[BEEF-vdW] Zr2Nb in I4/mmm, on the lattice of Ta2Nb: basal-plane resistivity scaling figure of merit (ρ0λ) = 4.485 10⁻¹⁶ Ω m², out-of-plane (c-axis) ρλ product = 7.202 10⁻¹⁶ Ω m²
[DFT (PBEsol)] ε-Ti2N, -3% equibiaxial strain in (110): a-axis length = 4.869 Å, c lattice constant = 2.913 Å, D_calc = 5.284 g cm⁻³, average nearest-neighbour interatomic distance = 2.013 Å, shortest Ti–X distance (X in the first shell) = 1.995 Å, maximum first-shell bond length around titanium = 2.080 Å [experimental value: unstrained Ti2N (P42/mnm): a = 4.945, c = 3.034 Å (diffraction), density = 4.91 g/cm³ (X-ray density)]
[HSE06 hybrid DFT] ReVSb4 in Cm, #8: formation energy per atom = 0.05 eV per atom
[HSE06+D3(BJ)] AlInSe2Te in Cm, #8, +0.8% equibiaxial strain in (001): volume per atom = 24.9 Å³/atom
[r2SCAN+SOC] YNaK2I6 in R3, #146: directionally averaged hole effective mass (harmonic mean) = 0.855 m_0
[DFT (PBEsol)] Ti3Mo5 in C2 (remark: without LO-TO splitting): highest optical phonon frequency at Γ = 282 cm^-1
[r2SCAN meta-GGA] Au2SrBa4S2O6 in C2/m, #12: computed VBM–CBM gap = 1.47 eV
[BEEF-vdW] PtScMg in Cmcm, #63, -1.5% equibiaxial strain in (001): volume per atom = 18.9 Å³/atom
[mBJ+SOC] TlPF6 in R-3m, #166, -0.8% equibiaxial strain in (0001): computed VBM–CBM gap = 7.24 eV
[revTPSS] Mg2Cd2S3Te in R3m (remark: doubtful: it includes the strain energy of another functional's geometry): formation energy per atom = -0.85 eV per atom
[DFT (PBEsol)] Mg4Hg2SeTe5 in P3m1, #156, [11-20] axis strained uniaxially by +0.8%: strain energy = 0.180 meV per atom, uniaxial stress (+ tensile, − compressive) = 0.237 GPa
[GLLB-SC] Cd3Mg3Se2Te4 in P3m1, #156: directionally averaged hole effective mass (harmonic mean) = 0.372 m_0
[HSE06 hybrid DFT] CsAg2I3 in Immm: D_calc = 5.079 g cm⁻³, average nearest-neighbour interatomic distance = 3.052 Å, a-axis length = 4.922 Å, lattice parameter b = 6.486 Å, c lattice constant = 14.94 Å, average distance from the I site to its first coordination shell = 3.022 Å
[r2SCAN+D3(BJ)] InNaLi2Cl6 in R3, #146, -2.4% equibiaxial strain in (10-10): strain energy = 4.219 meV per atom, mean biaxial stress (tension positive) = -1.340 GPa
[PET-OMAD-S (machine-learned potential)] Nb5Si in Cmmm, on the lattice of Nb5Ga (remark: without LO-TO splitting): highest optical phonon frequency at Γ = 274 cm^-1
[HSE06 hybrid DFT] ZnVCaF6 in P312, #149: volume per atom = 13.5 Å³/atom
[WC] RhNaTe2 in R3m, #160 (remark: doubtful: it includes the strain energy of another functional's geometry): formation energy per atom = -0.54 eV per atom
[PBEsol+D3] MgCaSi in F-43m, #216: polycrystalline shear modulus in the Voigt-Reuss-Hill approximation = 32.43 GPa, VRH-averaged elastic modulus E = 79.31 GPa, elastic stiffness c11 = 104.3 GPa, elastic stiffness c12 = 19.31 GPa, elastic stiffness c44 = 27.04 GPa
[r2SCANh] BiRbFr2H2F4 in I4/mmm, #139: computed Eg^dir = 3.421 eV
[AM05] CuPdZr2 in P4/mmm, #123: density of electronic states g(E) within roughly 0.2 eV on either side of the Fermi level = 1.071 states/eV per atom, average Fermi velocity = 3.404 10⁵ m/s
[optB88-vdW] Tl2PBi in I-42d, #122: density of electronic states g(E) within roughly 0.2 eV on either side of the Fermi level = 0.152 states/eV per atom
[DFT (PBEsol)] Ca2Cs2PAs in P4mm, #99: total (electronic + ionic) dielectric constant = 12.7
[HSEsol] ordered PbGe0.5Sn0.5 in Pmm2, #25, at 3 gigapascals: density of electronic states g(E) within roughly 0.2 eV on either side of the Fermi level = 0.140 states/eV per atom
[BEEF-vdW] 2H-TaS2 in P63/mmc, #194, [11-20] axis strained uniaxially by +3%: volume per atom = 21.4 Å³/atom [experimental value: unstrained TaS2 (P63/mmc): volume = 19.18 Å³/atom (diffraction)]